DFT results

rev-vdW-DF2 gives SnS (tin monosulfide) in No. 64 a density of 4.970 g/cm³, a mean distance to the nearest neighbour of 2.635 Å, a lattice constant a of 5.797 Å, a lattice constant b of 5.883 Å, a lattice constant c of 11.82 Å and a mean distance from the S site to its 4 nearest neighbours of 2.797 Å. Experimentally, SnS (orthorhombic, Pnma) has a density of 5.08 g/cm³.

LDA predicts that SnSiGeO6 in P2 has a shortest distance from O to its first shell of neighbours of 1.608 Å and a longest distance from O to its first shell of neighbours of 1.923 Å.

PBE+D3(BJ) gives WMo3Se4Te4 in No. 156 a lattice constant a of 3.380 Å, a lattice constant c of 26.42 Å, a density of 8.246 g/cm³ and a mean distance to the nearest neighbour of 2.609 Å.

revTPSS predicts that TiCu in No. 38 (-3% strain along the [100] axis, no transverse cell relaxation) has a density of states within about 0.2 eV of the Fermi level of 0.993 states/eV per atom.

PBEsol predicts that Al3P2As in No. 44 (uniaxially strained by +2% along [001]) (remark: without LO-TO splitting) has a highest zone-center phonon frequency of 427 cm-1.

GFN1-xTB (tight binding) gives ordered Ge0.75Sn0.25 in No. 115 a volume of 26.1 Å³/atom.

PBE gives AlNO4 in No. 152 a volume of 10.2 Å³/atom.

CHGNet 0.3.0 (machine-learned potential) gives CdZnSnO4 in Pmc21 a volume of 13.0 Å³/atom.

PBEsol gives α-cristobalite silica a volume of 12.7 Å³/atom. Measurements on SiO2 (P41212) find a volume of 14.11 Å³/atom (10 K, diffraction).

PBE gives G-phase Mn6Ni16Si7 a formation energy of -0.42 eV/atom.

PBEsol predicts that HfSi3C4 in No. 156 has a hole mass (harmonic mean over directions) of 0.378 m_e.

PBEsol predicts that TiSnO4 in No. 65 has a volume of 11.3 Å³/atom.

PBE gives HfZrRe2Si2 in No. 38 (uniaxially strained by -1.5% along [100]) a lattice constant a of 6.733 Å, a lattice constant b of 12.14 Å, a lattice constant c of 7.009 Å, a density of 12.14 g/cm³, a mean distance to the nearest neighbour of 2.588 Å and a shortest distance from Zr to its first shell of neighbours of 2.716 Å.

r2SCAN predicts that ScPb2TaO6 in No. 25 (ordering with Pmm2 symmetry, 67% of pairs unlike) (remark: doubtful: it includes the strain energy of another functional's geometry) has an energy relative to the Amm2 order of -0.203 meV/atom.

HSE06 predicts that T-phase bismuth ferrite (under 2 GPa pressure) has a net magnetic moment of 0.00 μB/atom. Experimentally, BiFeO3 (perovskite) has a saturation moment per atom of 0.01 μB (in a saturating field, 5 K, weak ferromagnetism of canted antiferromagnet, epitaxial film, SQUID magnetometry).

PBEsol gives SrFeCO2 in No. 123 a net magnetic moment of 0.34 μB/atom.